Cs2NiPdC4N4Br2 in I4/mmm was studied in DFT (PBEsol), where its C33 equals 28.74 GPa, its C44 equals 2.28 GPa, its highest Γ-point phonon frequency of the simulation cell equals 2215 1/cm, its largest on-site spin moment equals 1.412 μB, its energy of mixing ΔE_mix (reference states: CsNiC2N2Br and CsPdC2N2Br, both in space group I4/mmm) equals -8.912 meV atom⁻¹ and its Poisson's ratio from the Hill-averaged bulk and shear moduli equals 0.341.
A (010)-oriented surface of PtAu4Ag in Cmc2_1 (22.1 Å film) was studied in optPBE-vdW (remark: doubtful: the cells may differ in a second way, such as a distortion that only some of them made, so their differences needn't come from the stated change), where its work function φ equals 5.16 eV.
Ca2MgWN4 in Pmn2_1 was studied in PET-MAD-S 1.6 (machine-learned potential), where its lowest optical phonon frequency at Γ (imaginary shown as negative) equals 99.42 1/cm.
A (001)-oriented surface of Ti2NbSi6 in C222 (19.7 Å film) was studied in HSE06 hybrid DFT (remark: doubtful: it includes the strain energy of another functional's geometry), where its surface energy γ equals 2.24 J m-2.
Within PBEsol+U, a (10-11)-oriented surface of STO in R-3 (13.3 Å film) (remark: doubtful: it includes the strain energy of another functional's geometry) is found to have a surface energy γ of 0.99 J m-2.
Within HSE06 hybrid DFT, a neutral native Al interstitial (Al_i) in Zn3Al2O6 in R3m (44-atom cell, from the pure elements) (remark: doubtful: it includes the strain energy of another functional's geometry) is found to have a defect formation enthalpy ΔHf of 4.56 eV.
Within EAM (force field), TiAgAl2 in I-4m2 (remark: doubtful: it relaxed to a cell whose proportions differ from the given one's by over 8%) is found to have a compression modulus of 82 GPa.
Within DFT (PBEsol), a (100)-oriented surface of In2Ga3As2Sb3 in Imm2 (4.3 Å film) is found to have an ionisation energy of 4.71 eV.
Within r2SCAN meta-GGA, a neutral Al-on-La antisite (next to 2 Al, 6 Ga and 4 La) in La3Ga3Al in P-1 (28-atom cell) is found to have a mean outward relaxation of the nearest neighbours around the defect of 0.030 angstrom.
Within r2SCAN meta-GGA, a (110)-oriented surface of NbW2Mo4 in Fmmm (5.1 Å film) is found to have a work function φ of 4.11 eV.
FeCo6Pd2 in C2/m was studied in EAM (force field), where its shear modulus (VRH average) equals 54.63 GPa, its VRH Young's modulus equals 148.0 GPa, its Poisson's ratio from the Hill-averaged bulk and shear moduli equals 0.354, its polycrystalline P-wave velocity equals 5.071 km/s, its transverse acoustic velocity vT in polycrystalline form equals 2.408 km/s and its Debye temperature derived from elastic moduli equals 350.5 K.
A neutral W monovacancy (VW) in WFeIr2 in P4/mmm (32-atom cell, from the pure elements) was studied in r2SCAN meta-GGA (remark: doubtful: it includes the strain energy of another functional's geometry), where its defect formation enthalpy ΔHf equals -0.40 eV.
The (11-20) surface of InSbTe2 in R3m (8.6 Å film) was studied in r2SCAN meta-GGA, where its ionisation energy equals 4.68 eV.
Within DFT (PBEsol), a neutral Sn vacancy in Tl2Sn2S3 in C2/c (28-atom cell, from the pure elements) is found to have a defect formation enthalpy ΔHf of 1.46 eV.
Within MACE-MPA-0 (machine-learned potential), BiSbV2O8 in Pnc2 (remark: doubtful: the cell and its end members may not have kept one structure) is found to have an energy of mixing ΔE_mix (reference states: BiVO4 and SbVO4, both in space group Pbcn) of -7.114 meV atom⁻¹.
CoNiSi in Pnma was studied in HSE06 hybrid DFT, where its density of states N(E) averaged over approximately EF ± 0.4 eV equals 0.533 states/eV per atom.
I on the Te site (ITe) in Sr4BiTe3 in Pm-3m (1 in 12) was studied in r2SCAN meta-GGA, where its substitution energy E_sub equals -1.02 eV.
NbGaF6 in P-1 was studied in WC, where its calculated Eg equals 3.07 eV.
A neutral Pb interstitial in Pb7S3Se4 in Cm (42-atom cell) was studied in HSE06 hybrid DFT, where its calculated largest spacing between adjacent energy levels near the Fermi level equals 0.351 eV and its calculated HOMO-LUMO energy gap ΔEHL equals 0.132 eV.
Within r²SCAN-L, a sheet of BiSbSeTe2 (remark: doubtful) is found to have an electron affinity (EA) of 4.37 eV.
Within HSE12s, In2GeSTe2 in I4mm is found to have a density of states N(E) averaged over approximately EF ± 0.4 eV of 0.368 states/eV per atom.
NaSnF2Cl in P2_1/m was studied in DFT (PBEsol), where its shear modulus (VRH average) equals 9.19 GPa, its VRH Young's modulus equals 24.60 GPa, its Poisson's ratio from the Hill-averaged bulk and shear moduli equals 0.339, its polycrystalline P-wave velocity equals 3.169 km/s and its transverse acoustic velocity vT in polycrystalline form equals 1.563 km/s.
Within DFT (PBEsol), a (010) thin film of ordered Sr0.5Ca0.5Ga (about 8 Å thick (on the ordered crystal's own axes)) is found to have a work function φ of 2.80 eV.
Within PET-MAD-S 1.6 (machine-learned potential), a neutral Mg monovacancy (VMg) (site 2 of 3) in CaMg5Sc4 in P4/mmm (40-atom cell, from the pure elements) is found to have a defect formation enthalpy ΔHf of 1.33 eV.
Within r2SCAN meta-GGA, a (110)-oriented surface of Fe5Pt2Pd2Ni in P4mm (5.6 Å film) (remark: doubtful) is found to have a near-EF spin polarization of -57.02 %.
Ba on the Sr site (BaSr) (site 2 of 2) in Sr2ZnAl3 in Cm (1 in 8) was studied in r²SCAN+SOC (remark: doubtful: it includes the strain energy of another functional's geometry), where its substitution energy E_sub equals 0.19 eV.
Within HSE12, the (100) surface of In4AlN5 in I-4m2 (6.9 Å film) (remark: doubtful: the cells may differ in a second way, such as a distortion that only some of them made, so their differences needn't come from the stated change) is found to have a calculated Eg of 1.75 eV.
Na on the Mg site (NaMg) in Mg6TiO8 in Fm-3m (1 in 24) was studied in MS-B86bl (remark: doubtful: it includes the strain energy of another functional's geometry), where its substitution energy E_sub equals 4.36 eV.
Within HSE06 hybrid DFT, inverse perovskite Sr3GeO in Pnma is found to have a volume per atom of 25.8 Å3/atom. Experimentally, Sr3GeO (Pnma) has a volume of 25.73 Å³/atom (diffraction).
Within HSE06 hybrid DFT, N on the H site (NH) (1-fold site) in Ca4Rh3H12 in Im-3m (1 in 24) (remark: doubtful) is found to have a density of states N(E) averaged over approximately EF ± 0.4 eV of 0.072 states/eV per atom.
Within r2SCAN meta-GGA, N on the O site (NO) (site 2 of 5) in silica in Cmc2_1 (1 in 16) is found to have a cell spin magnetic moment of 1 μB and a largest on-site spin moment of 0.609 μB.
A (010)-oriented surface of TiTaMo4 in Cmmm (14.3 Å film) was studied in HSE06 hybrid DFT (remark: doubtful: it includes the strain energy of another functional's geometry), where its surface energy γ equals 4.36 J m-2.